DFT results

formula; space group; experiment; theory; average volume per atom [Å3/atom]
TlV2O5; Pmmn; -; r2SCAN; 15
ScCrS3; R3c; -; r2SCAN; 19
NaFe2O4; I-4; -; r²SCAN+U; 14
CaBeVN3; P21/c; -; r2SCAN; 11
Li15Gd2Cu3; P4/mmm; -; r²SCAN+rVV10; 20
YbAsO4; I41/amd; volume 12.64 Å³/atom (293 K, diffraction); r2SCAN; 13
Si2ON2; I4/m; Si2ON2 (Cmc21): volume 11.76 Å³/atom (diffraction); r2SCAN; 13
CsAu3TiS4; P-43m; -; r²SCAN+rVV10; 26
ErWSi3; P63/mmc; -; r2SCAN; 17
CsMn2Be2As3; Pmma; -; r²SCAN+rVV10; 21
CsZn4AsP2; P4/mmm; -; r2SCAN; 22
CsFePdF6; Pmmm; -; r²SCAN+U; 16